{"compound": "ordered Ge₀.₅Si₀.₅O₂", "space_group": "Cmmm", "system": "(001)-plane biaxial strain: +2.4%", "method": "rigid-ion Morse (force field)", "atomic volume [Å^3/atom]": 9.2}
{"compound": "Ca", "space_group": "Im-3m", "method": "SevenNet-0 (machine-learned potential)", "atomic volume [Å^3/atom]": 41.6, "lab value": "Ca (Fm-3m): volume 43.93 Å³/atom (298 K, diffraction)"}
{"compound": "h-BN", "space_group": "P63/mmc", "system": "+1.5% uniaxial strain along [1-100]", "method": "GFN1-xTB (tight binding)", "atomic volume [Å^3/atom]": 9.3, "lab value": "unstrained BN (P63/mmc): volume 9.04 Å³/atom (diffraction)"}
{"compound": "CN₃Zr₄", "space_group": "Pm-3m", "system": "(001)-plane biaxial strain: -3%", "method": "GGA-PBEsol", "atomic volume [Å^3/atom]": 11.5}
{"compound": "intermetallic Fe₃Co₂Ni", "space_group": "P-3m1", "method": "rSCAN", "atomic volume [Å^3/atom]": 11.4}
{"compound": "bismuth gallium oxide (BiGaO₃)", "space_group": "R-3c", "method": "SevenNet-l3i5 (machine-learned potential)", "atomic volume [Å^3/atom]": 12.0}
{"compound": "Mo2STe3", "space_group": "P-3m1", "method": "rev-vdW-DF2", "atomic volume [Å^3/atom]": 23.3}
{"compound": "ordered Mg₀.₂Zn₀.₈S", "space_group": "R3m", "system": "ε_[11-20] = -1.2%, uniaxial", "method": "GGA-PBEsol", "atomic volume [Å^3/atom]": 19.8}
{"compound": "Cu2ZnSnS4", "space_group": "I-4", "system": "-2% uniaxial strain along [001]", "method": "GGA-PBEsol", "atomic volume [Å^3/atom]": 19.4, "lab value": "unstrained Cu2ZnSnS4 (I-4): volume 20.02 Å³/atom (293 K, diffraction)"}
{"compound": "skutterudite LaP₁₂Ru₄", "system": "(111)-plane biaxial strain: -2.4%", "method": "r²SCAN", "atomic volume [Å^3/atom]": 15.0}
{"compound": "alpha-SnS", "space_group": "Pnma", "system": "+1.2% biaxial strain in the (100) plane", "method": "rVV10", "atomic volume [Å^3/atom]": 26.3, "lab value": "unstrained SnS (Pnma): volume 24.31 Å³/atom (diffraction)"}
{"compound": "barium zirconium titanium oxide (Ba₂ZrTiO₆)", "space_group": "P4mm", "method": "GGA-PBEsol", "atomic volume [Å^3/atom]": 13.7}
{"compound": "B₂C₂InLi", "space_group": "Imm2", "method": "PET-OMAD-S (machine-learned potential)", "atomic volume [Å^3/atom]": 11.7}
{"compound": "NbTi5C2N2", "space_group": "C2", "method": "r²SCAN", "atomic volume [Å^3/atom]": 11.8}
{"compound": "HfO₆PbSnTi", "space_group": "F-43m", "system": "at 3 GPa", "method": "PET-MAD-S 1.6 (machine-learned potential)", "atomic volume [Å^3/atom]": 12.8}
{"compound": "BiTeCl", "space_group": "P63mc", "method": "rVV10", "atomic volume [Å^3/atom]": 33.6}
{"compound": "C₂GeTa", "space_group": "P6₃mc", "method": "GGA-PBE", "atomic volume [Å^3/atom]": 13.4}
{"compound": "intermetallic FePb₂", "space_group": "P4₂/mnm", "method": "PET-OMat-S (machine-learned potential)", "atomic volume [Å^3/atom]": 24.3}
{"compound": "intermetallic Fe₂Co₃Pt₃", "space_group": "P4mm", "system": "ε_[100] = -1%, uniaxial", "method": "EAM (force field)", "atomic volume [Å^3/atom]": 12.4}
{"compound": "SrN2", "space_group": "I4/mmm", "method": "DFT-LDA", "atomic volume [Å^3/atom]": 14.3}
{"compound": "intermetallic Pt₃Ni₃Al₂", "space_group": "Pmmm", "method": "GGA-PBE", "atomic volume [Å^3/atom]": 13.3}
{"compound": "AuO2F6", "space_group": "P-1", "system": "at 4 GPa", "method": "rev-vdW-DF2", "atomic volume [Å^3/atom]": 11.5, "lab value": "AuO2F6 (P-1) at ambient pressure: volume 13.06 Å³/atom (diffraction)"}
{"compound": "ordered Si₃.₅Ge₀.₅C₃", "space_group": "Imm2", "system": "ε_[001] = -0.8%, uniaxial", "method": "GGA-PBE", "atomic volume [Å^3/atom]": 11.5}
{"compound": "CHfNTi", "space_group": "P3m1", "method": "GGA-PBE", "atomic volume [Å^3/atom]": 11.1}
{"compound": "AuGa2", "space_group": "P-3m1", "method": "AM05", "atomic volume [Å^3/atom]": 17.1, "lab value": "AuGa2 (Fm-3m): volume 18.57 Å³/atom (diffraction)"}
{"compound": "cadmium zinc tin oxide (CdZnSn₂O₆)", "space_group": "R3", "system": "ordering with R3 symmetry, 54% of pairs unlike", "method": "GGA-PBEsol", "atomic volume [Å^3/atom]": 12.3}
{"compound": "HgSeTe₂Zn₂", "space_group": "P3m1", "method": "r²SCAN", "atomic volume [Å^3/atom]": 28.9}
{"compound": "N₄Si₂Zr", "space_group": "Pm", "system": "ε_[100] = -1%, uniaxial", "method": "GGA-PBE", "atomic volume [Å^3/atom]": 12.4}
{"compound": "hafnium zirconium niobium nitride (Hf₃ZrNb₂N₆)", "space_group": "P3m1", "system": "(0001)-plane biaxial strain: +1.2%", "method": "GGA-PBE", "atomic volume [Å^3/atom]": 11.6}
{"compound": "CMoNTa", "space_group": "P3m1", "method": "GGA-PBEsol", "atomic volume [Å^3/atom]": 10.5}
{"compound": "potassium tin chloride (KSn₂Cl₅)", "space_group": "I4/mcm", "method": "GGA-PBEsol", "atomic volume [Å^3/atom]": 26.5}
{"compound": "MgZnSn2O6", "space_group": "R3", "system": "at 6 GPa", "method": "GGA-PBEsol", "atomic volume [Å^3/atom]": 11.0}